DFT results

SevenNet-l3i5 (machine-learned potential) run on La6BiAsO12 (R-3) finished: elastic tensor component C44 = 38.86 GPa, Γ-point frequency of the computational cell's topmost phonon branch = 476.8 cm-1, ν_VRH = 0.347, polycrystalline longitudinal elastic wave velocity vl = 4.938 km s⁻¹, speed of sound (shear waves, polycrystal) = 2.387 km s⁻¹, elastic Debye temperature θD = 307.8 K
HSE06 run on rubidium chloride RbCl3 (R-3m, No. 166), at the lattice parameters of KCl3 finished: computed minimum direct band gap = 4.431 eV
PET-MAD-S 1.6 (machine-learned potential) run on niobium arsenide (I41md, No. 109), (100) plane strained biaxially by -2.4% finished: average volume per atom = 17.1 Å^3/atom; vs experiment: unstrained NbAs (I41md): volume = 17.39 Å³/atom (diffraction)
LDA run on marcasite FeTe2 (Pnnm), at 4.5 GPa finished: average volume per atom = 19.0 Å^3/atom; vs experiment: FeTe2 (Pnnm) at ambient pressure: volume = 21.44 Å³/atom (diffraction)
HSE06 run on AlGa3N2P2 (P3m1), on the lattice of AlGa3N2As2 finished: computed bandgap energy = 0.00 eV
r²SCAN run on Cd5HgZn2Se8 (P3m1) finished: direction-averaged hole mass mh (harmonic mean) = 0.271 m_0
PBEsol run on SrMgAuSiGe (C2221) finished: average volume per atom = 20.6 Å^3/atom
r²SCAN run on SrAlF6 (Fm-3m), on the lattice of CaAlF6 (remark: without LO-TO splitting) finished: top zone-centre optical mode = 704 cm-1
HSE06 run on Ni-Ag compound Ni4Ag (R-3m, No. 166) finished: computed bandgap energy = 0.00 eV
r²SCAN run on MgSc2SiO6 (R-3, No. 148) finished: average electron effective mass = 1.87 m_0
HSE06 run on Ca-Sc-Pt-Al compound CaScPt2Al (I-4m2, No. 119) (remark: doubtful: it includes the strain energy of another functional's geometry) finished: formation energy per atom = -1.13 eV atom⁻¹
PBEsol run on vanadium molybdenum niobium carbide VMo2NbC4 (Cmmm, No. 65) finished: computed bandgap energy = 0.00 eV
r²SCAN run on ordered CdBeSe0.5Te1.5 (P3m1, No. 156) (remark: without LO-TO splitting) finished: top zone-centre optical mode = 487 cm-1
r²SCAN run on ordered ZnS0.25Se0.5Te0.25 (I-42m, No. 121), -3% axial strain along [001] at fixed cross-section finished: ε(0) = 9.4
PET-MAD-S 1.6 (machine-learned potential) run on Ag2HgSnS3Te (Cm) finished: formation energy per atom = -0.28 eV atom⁻¹
r²SCAN+D3(BJ) run on Cs3H2F (Immm, No. 71), (001) plane strained biaxially by +0.75% finished: average volume per atom = 29.8 Å^3/atom